PET-OMAD-S (machine-learned potential) gives copper gallium diselenide (P4₂/m) a volume per atom of 25.9 Å³ per atom. In experiments on CuGaSe2 (I-42d), the volume is 21.76 Å³/atom (293 K, diffraction).

LDA gives ordered Sr₀.₇₅Ba₀.₂₅S (Cmmm) a volume per atom of 27.3 Å³ per atom.

GGA-PBEsol gives Ta4Mn (P-1) a volume per atom of 16.2 Å³ per atom.

r²SCAN predicts that Ga₂Zr (P6/mmm) has a volume per atom of 17.7 Å³ per atom. In experiments on Ga2Zr (Cmmm), the volume is 17.69 Å³/atom (diffraction).

HSE06+D3(BJ) gives carbon diselenide (C2/c) a volume per atom of 28.2 Å³ per atom.

GGA-PBEsol predicts that TiHfSi (P4/nmm) (under uniaxial strain of +2.4% in the [110] direction) has a volume per atom of 17.0 Å³ per atom.

MS0 gives ordered Mg₀.₅Zn₀.₅Sr (Fm3̄m) a volume per atom of 33.6 Å³ per atom.

vdW-DF predicts that AgCuSc₂Se₄ (Cm) has a volume per atom of 24.8 Å³ per atom.

r²SCAN predicts that Mo₂V₃ (R3̄m) (pressure: 6 GPa) has a volume per atom of 13.8 Å³ per atom.

MACE-MPA-0 (machine-learned potential) predicts that TiRhNiCu (Pmmm) has a volume per atom of 13.0 Å³ per atom.

GGA-PBEsol gives SrLaCu2P2 (P-3m1) a volume per atom of 19.7 Å³ per atom.

GGA-PBEsol predicts that Cs₂TeBr₄I₂ (I4/mmm) has a volume per atom of 38.5 Å³ per atom.